[r²SCAN] Be2HgZn3O6 (space group P3m1): calculated direct gap Eg,dir = 0.181 eV
[B3PW91] B20 RuGe, (111) in-plane biaxial strain of +2.25%, no out-of-plane cell relaxation (remark: doubtful): calculated direct gap Eg,dir = 1.066 eV [observed: unstrained RuGe (B20 cubic, P213): band gap 0.15 eV (ceramic, electrical resistivity)]